DFT results

Task: estimate the DFT-LDA result for 24R-SiC (+1.2% [0001]/[1-100] shear strain).
Answer: mean electron effective mass 0.45 electron masses
When unstrained SiC (alpha, wurtzite, P63mc) is measured, the electron mass is 0.6 m_e (300 K).

Task: estimate the GGA-PBE result for tetragonal Sr2TaSnO6 [No. 123] (remark: doubtful).
Answer: density of states within about 0.2 eV of the Fermi level 0.114 states/eV per atom

Q: What does r2SCAN meta-GGA give for tetragonal AlTaO4 [No. 115]?
A: The volume is 10 Å³ per atom.
In the lab, AlTaO4 (C2/m) shows a volume of 11.73 Å³/atom (diffraction).

Q: What does HSE06 hybrid DFT give for cubic ordered BeTe0.25Se1.75 [No. 216]?
A: The calculated band gap is 0.0 eV.

Task: estimate the PBE+U result for monoclinic Ca3CoIrO6 [No. 15].
Answer: formation energy -2.4 eV per atom

Task: estimate the GGA-PBEsol result for rhombohedral LuScO3 [No. 160].
Answer: mean electron effective mass 0.89 electron masses

Q: What does GFN1-xTB (tight binding) give for monoclinic ZrS3 [No. 11] (+1% biaxial strain parallel to (001)) (remark: doubtful: it relaxed to a cell whose proportions differ from the given one's by over 8%)?
A: The lowest optical phonon at the zone centre (negative if imaginary) is 78.32 cm⁻¹.

Q: What does GGA-PBEsol give for cubic MnSe [No. 225] (remark: not the ground state)?
A: The density of states within about 0.2 eV of the Fermi level is 0.601 states/eV per atom, the mean Fermi velocity is 5.602 10⁵ m/s, the spin polarisation near the Fermi level is -23.52 % and the largest spin moment on one atom is 3.961 μB.

Task: estimate the vdW-DF-cx result for hexagonal InTe [No. 194] (lattice fixed to that of InSe) (remark: doubtful: the gap is so narrow that the bands may be crossed or inverted).
Answer: calculated smallest direct gap 1.140 eV
Experimentally, unstrained InTe (tetragonal TlSe-type, I4/mcm) has a band gap of 0.4 eV (77 K, scanning tunnelling spectroscopy).

Q: What does GGA-PBE give for rhombohedral Na2V3Cl8 [No. 166] (remark: not the ground state)?
A: The mean electron effective mass is 1.44 electron masses.

Task: estimate the GGA-PBE result for Fe14CoNi [Cmmm] (-1% biaxial strain in the (001) plane).
Answer: lattice constant a 5.631 Å, lattice constant b 7.975 Å, lattice constant c 8.117 Å, density 8.195 g/cm³, mean distance to the nearest neighbour 2.440 Å and shortest distance from Co to its first shell of neighbours 2.441 Å

Q: What does GGA-PBEsol give for trigonal In2AlSbAs2 [No. 156] (-0.8% biaxial strain parallel to (0001))?
A: The lattice constant a is 4.276 Å, the lattice constant c is 10.64 Å, the density is 5.205 g/cm³, the mean distance to the nearest neighbour is 2.577 Å, the shortest distance from As to its first shell of neighbours is 2.455 Å and the longest distance from As to its first shell of neighbours is 2.633 Å.